Calculated properties

r2SCAN gives GeCu₂O₄ in C2/c, No. 15 (+2.4% uniaxial strain along [100]) a lowest ω_opt(Γ) (< 0 if imaginary) of 112.4 cm-1. GLLB-SC predicts that Cd₅ZnTe₆ in P3m1, No. 156 has a theoretical smallest direct gap of 1.271 eV. PBEsol+SOC gives TiSeTe in P3m1, No. 156 a DOS within ~0.2 eV of E_F of 0.444 states/eV per atom. PET-OMAD-S (machine-learned potential) predicts that In₂Ga₃As₂Sb₃ in R3m, No. 160 (-1% biaxial strain in the (10-10) plane) has a volume per atom of 28 Å³/atom. r2SCAN predicts that Pd₂Co₃ in I4/mmm, No. 139 has a DOS within ~0.4 eV of E_F of 0.854 states/eV per atom, a near-E_F spin polarization of -66.00 %, a highest Gamma-point phonon wavenumber of the calculated cell of 265.9 cm-1 and a largest local spin magnetic moment μ_spin of 2.128 μB. PBEsol predicts that SrCa3Ag6Ge2 in R3m (remark: doubtful: it relaxed to a cell whose proportions differ from the given one's by over 8%; without LO-TO splitting) has a highest optical phonon frequency at Γ of 196 cm-1. PBEsol gives RbLi₂VO₄ in I4̄2m, No. 121 a lowest ω_opt(Γ) (< 0 if imaginary) of 105.7 cm-1, an average ε_∞ of 3.261, a directionally averaged long-wavelength refractive index of 1.806 and a birefringence (n_e − n_o) of 0.041. PBEsol gives ScAlN₂ in P4/nmm, No. 129 (remark: doubtful: two programs disagree under PBEsol) a lowest ω_opt(Γ) (< 0 if imaginary) of 164.2 cm-1. DD-r2SCANH gives Cs₃Li₃P₂ in R3̄m, No. 166 (on the lattice of Cs3Li3As2) a theoretical smallest direct gap of 2.804 eV. r2SCAN predicts that MgCd₂Hg₂Te₅ in I4̄m2, No. 119 has a lowest ω_opt(Γ) (< 0 if imaginary) of 17.78 cm-1. PBEsol predicts that AgCuHgPbSe4 in I-4 has an elastic modulus C33 of 62.48 GPa, an elastic modulus C44 of 21.01 GPa, a Poisson's ratio (Voigt–Reuss–Hill average) of 0.382, a longitudinal wave speed c_L in a polycrystal of 3.243 km/s, a polycrystalline shear wave velocity of 1.417 km/s and a Debye temperature from elastic wave velocities of 159.8 K. BEEF-vdW gives Ca2PtAu in Amm2 a formation energy from the elements of -0.9 eV/atom. HSE06 gives HfTaPt₁₀ in C2/m, No. 12 (-3% biaxial strain in the (001) plane) a volume per atom of 15 Å³/atom. r2SCAN gives LiTi2C in R3m (remark: without LO-TO splitting) a highest optical phonon frequency at Γ of 642 cm-1. r2SCAN predicts that KNaTeBr6 in P312 has an average ε_∞ of 3.347, a directionally averaged long-wavelength refractive index of 1.830 and a birefringence (n_e − n_o) of -0.067. PBEsol predicts that Cu₃In₂FeS₆ in C2, No. 5 (remark: not the ground state) has a mean bond length at the In site for 4-fold coordination of 2.477 Å and a mean bond length at the Fe site for 4-fold coordination of 2.252 Å. HISS predicts that hexagonal yttrium disilicide (+2.4% uniaxial strain along [1-100]) has a lowest ω_opt(Γ) (< 0 if imaginary) of 100.8 cm-1. LDA gives AlB2-type zirconium diboride in P6/mmm, No. 191 a volume per atom of 10 Å³/atom. Measurements on it find a volume of 10.18 Å³/atom (diffraction). HSE06 gives Mg₄Cu₄AsP₃ in I4mm, No. 107 an electron band mass of 0.42 mₑ. r2SCAN+SOC predicts that ZrV₂CuN in P4/mmm, No. 123 (on the lattice of ZrTi2CuN) has a DOS within ~0.2 eV of E_F of 0.711 states/eV per atom. r2SCAN predicts that MnCuGa in P6₃/mmc, No. 194 (+0.8% biaxial strain in the (11-20) plane) has a theoretical band-gap energy of 0.0 eV. PBEsol gives AgTlSiSe₄ in I4̄, No. 82 an incompressibility of 33 GPa. HSE06 gives Y₁₀PN in P2/m, No. 10 (+3% biaxial strain in the (001) plane, other dimensions held) a theoretical band-gap energy of 0.0 eV. PBEsol gives baddeleyite-type NbNO in P2₁/c, No. 14 an isotropic shear modulus μ (Hill approximation) of 124.4 GPa, an E_VRH of 323.0 GPa, a Poisson's ratio (Voigt–Reuss–Hill average) of 0.298, a longitudinal wave speed c_L in a polycrystal of 8.188 km/s and a polycrystalline shear wave velocity of 4.390 km/s. HISS gives Ca6HfO8 in Fm-3m a lowest ω_opt(Γ) (< 0 if imaginary) of 125.2 cm-1. PBEsol+DMFT gives ZrRh₂Cu in Fm3̄m, No. 225 (on the lattice of NbRh2Cu) a largest long-lived d-shell local moment in the paramagnetic state of 0.043 μB, an instantaneous d-shell moment (maximum over sites) of 1.172 μB and a quasiparticle mass enhancement 1/Z of 1.067. GW (G0W0@PBE) predicts that LaSeCl in F-43m has a theoretical band-gap energy of 4.3 eV. HSE03 gives MgSc₂Zn in Fm3̄m, No. 225 an elastic modulus C44 of 64.12 GPa, a Poisson's ratio (Voigt–Reuss–Hill average) of 0.239, a longitudinal wave speed c_L in a polycrystal of 5.644 km/s, a polycrystalline shear wave velocity of 3.307 km/s and a Debye temperature from elastic wave velocities of 396.5 K. LDA gives ZnPd₂Cu in Fm3̄m, No. 225 a DOS within ~0.2 eV of E_F of 0.174 states/eV per atom and a mean Fermi velocity ⟨v_F⟩ of 9.519 10⁵ m/s. r2SCAN predicts that AgAuCuVTe₄ in P222, No. 16 has a lowest ω_opt(Γ) (< 0 if imaginary) of 37.47 cm-1. PET-OMat-S (machine-learned potential) predicts that CuAg₃Ge₂Se₂Te₄ in P1, No. 1 has an isotropic shear modulus μ (Hill approximation) of 12.53 GPa, an E_VRH of 34.26 GPa, a highest Gamma-point phonon wavenumber of the calculated cell of 220.8 cm-1, a ΔE_mix vs. Cmc21 Ag₂GeSeTe₂ and Cmc21 Cu₂GeSeTe₂ of 3.205 meV per atom, a Poisson's ratio (Voigt–Reuss–Hill average) of 0.367 and a longitudinal wave speed c_L in a polycrystal of 3.234 km/s. PBEsol gives TaNbW₂C₃ in R3m, No. 160 a DOS within ~0.2 eV of E_F of 0.427 states/eV per atom, an isotropic shear modulus μ (Hill approximation) of 154.2 GPa, an E_VRH of 397.6 GPa, an elastic modulus C11 of 539.1 GPa, an elastic modulus C12 of 163.5 GPa and an elastic modulus C13 of 227.2 GPa.